When hexagonal KCdP [P6_3/mmc] is calculated with PBEsol, the volume per atom is 27.0 Å3/atom.

When tetragonal AgCr2BiCl8 [I422] is calculated with r2SCAN (remark: not the ground state), the volume per atom is 23.6 Å3/atom.

When Mg3Sb2O8 [R-3m] is calculated with r2SCAN, the volume per atom is 11.9 Å3/atom.

When hexagonal Ta2Al [P6_3/mmc] is calculated with LDA, the volume per atom is 16.4 Å3/atom.

When Lu4Au3Li [P4/mmm] is calculated with r2SCAN, the volume per atom is 22.0 Å3/atom.

We ran PBEsol on cubic Ni4Mg3In5 [P-43m] and found that its volume per atom is 18.8 Å3/atom.

We ran SevenNet-l3i5 (machine-learned potential) on trigonal Sr3Hf2PbO9 [P-3m1] and found that its volume per atom is 14.6 Å3/atom.

When triclinic InFeCl6 [P-1] is calculated with r2SCAN, the volume per atom is 23.1 Å3/atom.

When CdZn3Si2O8 [R-3m] is calculated with r2SCAN, the volume per atom is 10.2 Å3/atom.

We ran LC-ωPBE on zinc-blende Si0.5Ge0.5 (+3.6% equibiaxial strain in (111)) and found that its volume per atom is 21.5 Å3/atom.

When cubic HfPdCuIn [F-43m] (+3% equibiaxial strain in (110)) is calculated with SevenNet-l3i5 (machine-learned potential), the volume per atom is 17.6 Å3/atom.

We ran PBEsol on tetragonal NbSe4 [P4/mcc] and found that its volume per atom is 22.0 Å3/atom.

We ran r2SCAN on Sr2ScWS3O3 [Cm] and found that its volume per atom is 17.9 Å3/atom.

As measured, ZnZr (Pm-3m) has a volume of 18.56 Å³/atom (diffraction). We ran LAK on trigonal ZnZr [P-3m1] and found that its volume per atom is 21.1 Å3/atom.

When Cs2PdClBr3 [Amm2] is calculated with SevenNet-0 (machine-learned potential), the volume per atom is 43.4 Å3/atom.

When Mn2AlGe [I4mm] (-1% uniaxial strain along [110]) is calculated with r2SCAN, the volume per atom is 13.2 Å3/atom.